| Formula | Space group | experiment | Theory | Average volume per atom [Å^3/atom] |
|---|---|---|---|---|
| AgTi | No. 166 | AgTi (P4/mmm): volume = 17.17 Å³/atom (diffraction) | r²SCAN | 17.0 |